Computed values

Experiment gives TaC (Fm-3m) a work function of 3.93 eV (298 K).
Q: What does GGA-PBEsol give for the (11-20) surface of WC-type TaC (film 7.6 angstroms in thickness)?
A: The work function is 4.05 eV.

Task: estimate the r²SCAN+rVV10 result for a (001) thin film of FeSi (ca. 9 Å thick) (remark: doubtful).
Answer: work function 4.65 eV

Task: estimate the LDA result for the (11-20) surface of TaHfC₂ in R-3m (film 7.9 angstroms in thickness).
Answer: work function 3.99 eV

Q: What does GGA-PBEsol give for the (100) surface of Ni₂SrGe₂ in I4/mmm (film 8.3 angstroms in thickness)?
A: The work function is 3.95 eV.

Q: What does GGA-PBEsol give for the (100) surface of Ni₂HfSi₂ in I4/mmm (film 5.6 angstroms in thickness)?
A: The work function is 4.50 eV.

Task: estimate the GGA-PBEsol result for the (110) surface of Mo5As4 in I4/m (20.3 Å film).
Answer: work function 4.21 eV

Q: What does LDA give for the (110) surface of L10 NiCu in P4/mmm (7.1 Å film)?
A: The work function is 5.17 eV.

Measurements on the (110) surface of Ni (Fm-3m) find a work function of 5.04 eV (fcc, single crystal, (110) face, photoemission).
Task: estimate the GGA-PBEsol result for the (110) surface of fcc Ni (film 3.7 angstroms in thickness).
Answer: work function 4.57 eV

Q: What does LDA give for the (100) surface of TaNbP2 in Imm2 (9.9 Å film)?
A: The work function is 4.85 eV.

Task: estimate the optB88-vdW result for the (010) surface of PtHfSi₂ in Pmc2₁ (film 13.6 angstroms in thickness).
Answer: work function 3.68 eV

Q: What does LDA give for the (101) surface of VSb2 in I4/mcm (8.4 Å film)?
A: The work function is 4.47 eV.

Task: estimate the LDA result for the (100) surface of Ti₂Nb₃HfC₆ in C2/m (film 13.3 angstroms in thickness).
Answer: work function 4.16 eV

Q: What does GGA-PBEsol give for the (001) surface of monoclinic NiP₂ (film 9.7 angstroms in thickness)?
A: The work function is 5.13 eV.

Task: estimate the GGA-PBE result for the (110) surface of ordered Hf₀.₅Zr₀.₅N in P4/mmm (film 9.1 angstroms in thickness).
Answer: work function 2.23 eV

In experiments on the (111) surface of Fe (Im-3m), the work function is 4.81 eV (bcc, single crystal, (111) face, photoemission).
Q: What does GGA-PBEsol give for the (111) surface of bcc Fe in Im-3m (film 9.7 angstroms in thickness)?
A: The work function is 4.09 eV.

Task: estimate the r²SCAN result for a (010) thin film of NiFeB (film thickness ca. 8 Å, Miller indices {100} in the underlying tetragonal lattice, Mn substitution at the outermost Fe positions).
Answer: work function 3.68 eV

Task: estimate the GGA-PBE result for the (11-20) surface of SnCSi₆ in R3m (film 11.3 angstroms in thickness).
Answer: work function 4.23 eV

Q: What does WC give for the Cl(Te) defect (6-fold site) in a sheet of GeIn₂Te₄ (6.25% Cl doping) (remark: doubtful)?
A: The work function is 4.97 eV.

Q: What does LDA give for the (001) surface of FeSi-type BeAu (film 7.0 angstroms in thickness)?
A: The work function is 5.15 eV.

Q: What does GGA-PBEsol give for a (110) thin film of TiCo (about 8 Å thick, with zirconium in place of the outermost titanium)?
A: The work function is 3.55 eV.

Q: What does LDA give for In substituting for Ge in a sheet of GeS2 (12.5% In)?
A: The work function is 5.63 eV.

Task: estimate the GGA-PBE result for the (110) surface of OsCoSb4 in P2/m (8.5 Å film).
Answer: work function 4.51 eV

Q: What does GGA-PBE give for the (11-20) surface of PbSnGe₂ in P3m1 (film 6.7 angstroms in thickness)?
A: The work function is 4.68 eV.

Experimentally, the (110) surface of Mo (Im-3m) has a work function of 4.95 eV ((110) face).
Task: estimate the PW91 result for the (110) surface of body-centered cubic Mo (film 4.5 angstroms in thickness).
Answer: work function 4.08 eV

Task: estimate the WC result for the (100) surface of NbP in I4₁md (film 10.0 angstroms in thickness).
Answer: work function 4.60 eV

Q: What does GGA-PBEsol give for the (11-20) surface of AgBaAs in P6₃/mmc (film 6.8 angstroms in thickness)?
A: The work function is 3.67 eV.

In experiments on C (P63/mmc), the work function is 4.8 eV (film, 7 layers, Kelvin probe force microscopy in ultra-high vacuum).
Q: What does r²SCAN+rVV10 give for a two-dimensional (2D) nanosheet of graphite (C) in P6₃/mmc (N = 3 layers)?
A: The work function is 4.31 eV.

Task: estimate the r²SCAN result for the (100) surface of AgAl5 in C2/m (14.1 Å film).
Answer: work function 4.06 eV

Q: What does GGA-PBE give for the (010) surface of ordered NbW₀.₅Mo₀.₅ in Cmmm (film 4.5 angstroms in thickness)?
A: The work function is 4.50 eV.

Task: estimate the GGA-PBEsol result for the (100) surface of PdCo in Pmmn (film 5.3 angstroms in thickness).
Answer: work function 4.66 eV

Task: estimate the GGA-PBEsol result for the (10-10) surface of α-NiS in P6₃/mmc (film 5.9 angstroms in thickness).
Answer: work function 5.40 eV

Q: What does LDA give for the (100) surface of Y2O2Te in I4/mmm (9.7 Å film)?
A: The work function is 3.60 eV.